Simulation summary

| Crystal | Space group | System | Functional | Remark | Result | observed |
|---|---|---|---|---|---|---|
| PbSiC2 | No. 156 | - | PBE | doubtful: the gap is so narrow that the bands may be inverted | hole mass (harmonic mean over directions) 0.173 m_e | - |
| RbF | F-43m | - | PBEsol | without LO-TO splitting | highest zone-center phonon frequency 180 cm-1 | RbF (Fm-3m): highest zone-centre phonon = 156 cm⁻¹ (far-infrared reflection) |
| CoNbMo2O10 | No. 99 | - | PBE | - | calculated band gap 0.3 eV | - |
| La2FeP2Se | P-6m2 | - | MACE-MPA-0 (machine-learned potential) | - | volume 31 Å³/atom | - |
| InGaO3 | No. 8 | +2% uniaxial deformation along [010] | PBE | - | volume 13 Å³/atom | unstrained InGaO3 (P63/mmc): volume = 11.42 Å³/atom (diffraction) |
| Pb2ZrHfO6 | No. 8 | - | PBE | - | bulk modulus 124 GPa | - |
| Zr4Co4BiSb3 | No. 215 | - | GW (G0W0@PBE) | - | calculated band gap 1.2 eV | - |
| Pb2HfTiO6 | No. 25 | +0.75% uniaxial deformation along [010] | r2SCANh | - | calculated band gap 3.5 eV | - |